DFT results

At the PBEsol level, Cd3 Hg1 S1 Se2 Te1 in Cm, no. 8 (remark: doubtful: the gap is so narrow that the bands may be crossed or inverted) shows a calculated lowest direct bandgap of 0.030 eV.
Experiment gives SrCd2P2 (P-3m1) a band gap of 1.29 eV (a direct gap, at 298 K, by photoluminescence, on a powder). According to DSH, SrCd2P2 in P-3m1 has a calculated lowest direct bandgap of 1.375 eV.
At the PBEsol+D4+SOC level, Na1 Te1 in Pbam, no. 55 (remark: doubtful: the gap is so narrow that the bands may be crossed or inverted) shows a calculated lowest direct bandgap of 0.143 eV.
At the HSE06 level, Mg2Sn2P3As in C2 (+2.25% biaxial strain in the (001) plane) shows a calculated lowest direct bandgap of 1.663 eV, a strain energy per atom of 7.918 meV per atom and an average in-plane stress (σxx + σyy)/2 (tensile > 0) of 2.177 GPa.
According to DD-RSH-CAM, Al3 In1 N6 Sc2 in P3m1, no. 156 (at the lattice parameters of Sc₂GaAl₃N₆) has a calculated lowest direct bandgap of 3.803 eV.
According to B1WC, Mg2CdZnTe4 in P3m1 has a calculated lowest direct bandgap of 2.003 eV.
At the HSE06 level, LiYTe2 in I41/amd shows a calculated lowest direct bandgap of 1.590 eV.
According to r²SCAN, Au2 Rb2 Te4 Th1 in C2/m, no. 12 has a calculated lowest direct bandgap of 1.194 eV.
Measurements on unstrained Bi2Te2S (R-3m) find a band gap of 0.22 eV (polycrystal, from the Seebeck coefficient against temperature). At the r²SCAN+rVV10 level, tetradymite (Bi₂Te₂S) (shear strain of +3.6% between the [11-20] and [0001] directions) shows a calculated lowest direct bandgap of 0.557 eV.
At the HSE06 level, Al3 As1 P2 in C222, no. 21 (at 1.5 GPa) shows a calculated lowest direct bandgap of 2.152 eV.
At the HSEsol level, Br6 Lu1 Sb1 in C2, no. 5 shows a calculated lowest direct bandgap of 3.904 eV.
According to PBE0, In2Al3As4Sb in R3m has a calculated lowest direct bandgap of 1.702 eV.
At the TASK level, AuRhS2 in R-3m shows a calculated lowest direct bandgap of 1.556 eV.
Experimentally, WS2 (3R, R3m) at ambient pressure has a smallest direct gap of 2.06 eV (77 K, A exciton transition energy, exciton binding not added). At the HSE06+D3(BJ) level, 3R-WS2 in R3m (at 1.5 GPa) shows a calculated lowest direct bandgap of 2.417 eV.
At the HSE06 level, Cu4 S3 Se3 Zr2 in Cm, no. 8 shows a calculated lowest direct bandgap of 1.527 eV.
According to MVS, Ag1 La1 Lu4 S8 in R3m, no. 160 has a calculated lowest direct bandgap of 2.533 eV.
At the DD-RSH-CAM level, Ga2 In1 P3 in I-4m2, no. 119 (biaxial ε∥ = +2.4%, (001) plane) shows a calculated lowest direct bandgap of 1.712 eV.
At the r²SCAN level, Cd1 Mg2 O3 in P4/nmm, no. 129 (at the lattice parameters of Mg₂ZnO₃) shows a calculated lowest direct bandgap of 2.721 eV.
Experiment gives unstrained Bi2 Mg1 O6 (P42/mnm) an optical gap of 1.61 eV (diffuse reflectance). At the r²SCAN+SOC level, Bi2 Mg1 O6 in P4₂/mnm, no. 136 (biaxial ε∥ = +1%, (001) plane) (remark: doubtful: the gap is so narrow that the bands may be crossed or inverted) shows a calculated lowest direct bandgap of 0.121 eV.
According to HSE06, Al4 As4 In1 P1 in R3m, no. 160 (biaxial ε∥ = +1%, (0001) plane) has a calculated lowest direct bandgap of 1.855 eV.
According to B3PW91, Br2 H1 Y1 in P6₃/mmc, no. 194 (under biaxial strain of +2.4% in the (0001) plane, other dimensions fixed) has a calculated lowest direct bandgap of 4.877 eV.
As measured, unstrained WSe2 (P63/mmc) has a smallest direct gap of 1.69 eV (0 K, reflectance of the A exciton). According to GFN1-xTB (tight binding), 2H-WSe₂ (shear strain of +3.6% between the [11-20] and [0001] directions) has a calculated lowest direct bandgap of 1.967 eV.
At the TPSSh level, ordered Cd₀.₂Zn₀.₈Te in R3m, no. 160 shows a calculated lowest direct bandgap of 1.715 eV.
According to DD-RSH-CAM, H2 K1 P1 in Imm2, no. 44 has a calculated lowest direct bandgap of 4.119 eV.